crystal, space group, functional, result, measured
A15 V3Ge, Pm-3n, vdW-DF3-opt2, lattice parameter a 4.725 Å, a = 4.775 Å (diffraction)
triclinic Hg7InS6Cl5, P-1, vdW-DF3-opt2, lattice parameter a 7.458 Å; unit-cell parameter b 10.434 Å; length of lattice vector c 13.796 Å; angle between the b and c axes 108.95 deg; beta 105.22 deg; angle between the a and b axes 93.44 deg, -
orthorhombic I, -, vdW-DF3-opt2, lattice parameter a 7.259 Å; unit-cell parameter b 4.497 Å; length of lattice vector c 9.665 Å, "a = 4.79 Å (oC8, on the paper's own axes)"
monoclinic Tl2Hg3S4, C2/c, hybrid DFT (HSE06), lattice parameter a 12.023 Å; unit-cell parameter b 6.717 Å; length of lattice vector c 13.652 Å; beta 110.50 deg, -